Relaxed structures from a DFT study of Si (Fd-3m) with S on 1.56% of the Si sites (7.7×10²⁰ cm⁻³); periodic array of neutral dopants, at the undoped r2SCAN lattice

They can include metastable forms, forms that only their symmetry keeps from distorting, and reference structures, such as a clean host or a free molecule. Many lattices were held, and may come from another functional.

A doped cell (1 S and 63 Si atoms), relaxed in r2SCAN on the undoped crystal's lattice:
64
Lattice="10.8887 0 0 0 10.8887 0 0 0 10.8887" pbc="T T T"
Si 0.678 0.664 0.683
Si 6.127 0.697 0.683
Si 3.419 3.405 0.683
Si 8.851 3.404 0.682
Si 0.679 6.121 0.682
Si 6.126 6.129 0.682
Si 3.387 8.845 0.683
Si 8.843 8.846 0.682
Si 4.766 2.044 2.048
Si 10.212 2.042 2.038
Si 2.041 4.76 2.038
Si 7.486 4.764 2.042
Si 4.764 7.489 2.038
Si 10.208 7.486 2.042
Si 2.04 10.206 2.048
Si 7.483 10.208 2.038
Si 3.403 0.681 3.403
Si 8.847 0.681 3.403
Si 0.679 3.404 3.399
Si 6.126 3.404 3.407
Si 3.403 6.125 3.403
Si 8.847 6.125 3.403
Si 0.679 8.846 3.407
Si 6.126 8.846 3.399
Si 2.04 2.044 4.757
Si 7.483 2.042 4.767
Si 4.764 4.76 4.767
Si 10.208 4.764 4.763
Si 2.041 7.489 4.767
Si 7.486 7.486 4.763
Si 4.766 10.206 4.757
Si 10.212 10.208 4.767
Si 0.678 0.697 6.123
Si 6.127 0.664 6.123
Si 3.387 3.405 6.123
Si 8.843 3.404 6.124
Si 0.679 6.129 6.124
Si 6.126 6.121 6.124
Si 3.419 8.845 6.123
Si 8.851 8.846 6.124
Si 4.82 2.098 7.43
Si 1.985 10.152 7.43
Si 10.202 2.044 7.484
Si 2.04 4.77 7.484
Si 7.483 4.76 7.486
Si 4.766 7.48 7.484
Si 10.212 7.489 7.486
Si 7.492 10.206 7.484
S 3.403 0.681 8.847
Si 8.847 0.681 8.847
Si 0.678 3.405 8.831
Si 3.403 6.125 8.847
Si 8.847 6.125 8.847
Si 6.127 8.845 8.831
Si 6.127 3.405 8.863
Si 0.678 8.845 8.863
Si 7.492 2.044 10.21
Si 4.766 4.77 10.21
Si 10.212 4.76 10.208
Si 2.04 7.48 10.21
Si 7.483 7.489 10.208
Si 10.202 10.206 10.21
Si 1.985 2.098 10.264
Si 4.82 10.152 10.264
